* SnSe2 (Pa-3): PBE (remark: doubtful: the cell is unstable against strain in DFT) c11 39.93 GPa, c12 49.72 GPa, c44 15.84 GPa, Voigt–Reuss–Hill shear modulus 3.85 GPa, Young's modulus (Voigt–Reuss–Hill average) 11.15 GPa, isotropic Poisson ratio (VRH) 0.447
* monoclinic PtNi₂Co (P2/m): LDA computed electronic band gap 0.00 eV
* NaCl-type tin arsenide: LDA (VWN) mean carrier speed at the Fermi energy 14.30 10⁵ m/s
* orthorhombic K₃PS₂Se₂ (Fmm2): PET-OMAD-S (machine-learned potential) mean atomic volume 28.6 Å³/atom
* monoclinic Ti₂ZrHfO₈ (P2), +1.5% strain along [010], no Poisson relaxation: r²SCAN harmonic mean of the directional hole effective masses 1.588 m0
* tetragonal Cu₂Sn₃CdO₆ (P4mm), -2.25% biaxial strain parallel to (001), zero out-of-plane strain: PBE+D3(BJ) computed electronic band gap 0.00 eV
* orthorhombic TaSbS₅ (Amm2): vdW-DF-cx mean atomic volume 27.0 Å³/atom
* Sn3SiO8 (R-3), on the lattice of Sn3GeO8: PW91 computed smallest direct gap 0.667 eV
* trigonal MoTiN₂ (P3̄m1), external pressure of 15 GPa: PW91 mean density of states in a window of roughly ±0.2 eV centred on E_F 0.268 states/eV per atom
* trigonal In₂TeSe (P3m1): rev-vdW-DF2 mean atomic volume 32.9 Å³/atom
* Cu3Au-type MnPt₃, magnetic moments reversed on every other (110) plane: PBE mean atomic volume 15.1 Å³/atom [lab value: MnPt3 (Pm-3m): volume 14.83 Å³/atom (diffraction)]
* orthorhombic HfSi₂O₆ (C222): revPBE computed electronic band gap 5.27 eV
* tetragonal Ag₂CaGeO₄ (I4̄2m): r²SCAN (remark: doubtful: it includes the strain energy of another functional's geometry) E_form -1.54 eV/atom
* triclinic Al₂GaInSb₄ (P1), P1 ordering, 54% unlike pairs: PET-OMAD-S+D3(BJ) (machine-learned potential) incompressibility 52 GPa
* double perovskite cesium silver antimony chloride (Fm3̄m): PBE mean atomic volume 31.9 Å³/atom [lab value: volume 30.32 Å³/atom (213 K, diffraction)]
* rhombohedral NbVCB (R3m): LDA computed electronic band gap 0.00 eV
* rhombohedral Ga₃AlO₆ (R3): PBE softest optical mode frequency at q = 0 (negative if unstable) 156.3 1/cm, average high-frequency dielectric constant 4.127, static refractive index n(0) averaged over directions 2.031, birefringence (n_e − n_o) -0.026
* trigonal CdSe (cadmium selenide) (P3₂21), cell parameters taken from HgSe: HSE06 computed electronic band gap 0.84 eV [lab value: unstrained CdSe (hexagonal): band gap 1.75 eV (A valence band)]
* L10 NiCo (P4/mmm): PET-OMat-S (machine-learned potential) energy relative to the P2/m phase 2.87 meV per atom
* trigonal Sn₂Ge₅C (P3m1): PBE E_form 0.34 eV/atom
* orthorhombic InBAsSb (Pmm2): r²SCAN+rVV10 mean density of states in a window of roughly ±0.2 eV centred on E_F 0.429 states/eV per atom, mean carrier speed at the Fermi energy 6.624 10⁵ m/s
* cubic LaTe (lanthanum monotelluride) (Fm3̄m), cell parameters taken from YTe: WC computed electronic band gap 0.00 eV [lab value: unstrained LaTe (NaCl type, Fm-3m): band gap 0 eV (a metal, no gap)]
* ZrSSe, free-standing 2D crystal, cell parameters taken from SnSSe: LDA electron affinity 5.37 eV
* hexagonal CO₂ (carbon dioxide) (P6₄22): MS2 (remark: doubtful: it includes the strain energy of another functional's geometry) E_form -0.55 eV/atom
* cubic Rh₃Mo (Pm3̄m), cell parameters taken from NbRh₃: MACE-MPA-0 (machine-learned potential) Voigt–Reuss–Hill shear modulus 143.2 GPa, Young's modulus (Voigt–Reuss–Hill average) 356.2 GPa, c11 388.1 GPa, c12 153.6 GPa, c44 163.7 GPa, isotropic Poisson ratio (VRH) 0.244
* orthorhombic Ga₄NPAs₂ (Pmm2): GFN1-xTB (tight binding) (remark: doubtful: it relaxed to a cell whose proportions differ from the given one's by over 8%) mean atomic volume 26.4 Å³/atom
* Zn2SSe (P3m1): HSE06@PBE computed smallest direct gap 2.511 eV
* AlB2-type titanium diboride: AM05 mean density of states in a window of roughly ±0.2 eV centred on E_F 0.128 states/eV per atom
* Pb2ZrSnO6 (P4mm), P4mm order with 67% unlike pairs: PET-OMat-S (machine-learned potential) mean atomic volume 14.6 Å³/atom
* Mn3TeO6 (R-3), -0.5% uniaxial strain along [11-20]: MACE-MPA-0 (machine-learned potential) E(ε) − E(0) 0.136 meV per atom, applied uniaxial stress (σ > 0 for tension) -0.683 GPa
* Hf3TiO8 (Amm2): r²SCAN mean atomic volume 10.7 Å³/atom
* monoclinic SnSi₂O₆ (C2): PBE+SOC harmonic mean of the directional hole effective masses 2.961 m0